PBEsol predicts that InAl2NP2 (space group Imm2) has a calculated width of the largest electronic gap close to EF of 0.834 eV and a calculated electronic gap between occupied and empty levels of 0.834 eV. HSE06 predicts that Li on the Na site in KNaO6Ru2 (space group C2/c, #15) (with 16.7% lithium) (remark: not the ground state) has a calculated width of the largest electronic gap close to EF of 2.299 eV, a calculated electronic gap between occupied and empty levels of 2.299 eV, a total magnetization of the cell of 12 μB and a maximum local spin moment of 0.488 μB. PBEsol gives Cl on the C site (site 3 of 4) in 8H-CSi (with 3.12% chlorine) (remark: doubtful: the cell, or its vacuum, may be too small for this result) a calculated width of the largest electronic gap close to EF of 1.058 eV. When undoped CSi (8-layer polytype, P63mc) is measured, the band gap is 2.8 eV (optical). r2SCAN0 predicts that In on the Si site in S2Si (space group P21/c, #14) (1/12 substitution) has a calculated width of the largest electronic gap close to EF of 3.619 eV, a calculated electronic gap between occupied and empty levels of 0.997 eV, a total magnetization of the cell of 1 μB and a maximum local spin moment of 0.427 μB. DSH predicts that Bi2CaLi2Na2 (space group R-3m, #166) has a calculated width of the largest electronic gap close to EF of 1.104 eV and a calculated electronic gap between occupied and empty levels of 1.104 eV. DD-r2SCANH predicts that Pd on the Ta site in O5Ta2 (space group Cmmm, #65) (with 8.33% palladium) (remark: doubtful) has a calculated width of the largest electronic gap close to EF of 1.459 eV. When undoped O5Ta2 (phase not stated) is measured, the band gap is 4.0 eV (approximate). GW (G0W0 from r2SCAN) predicts that FGaS (space group Pnnm, #58) has a calculated width of the largest electronic gap close to EF of 5.280 eV and a calculated electronic gap between occupied and empty levels of 5.280 eV. MVS gives Bi substituting for Si in SiP2O7 (space group P21/c) (1 in 4) a calculated width of the largest electronic gap close to EF of 3.795 eV and a calculated electronic gap between occupied and empty levels of 0.268 eV.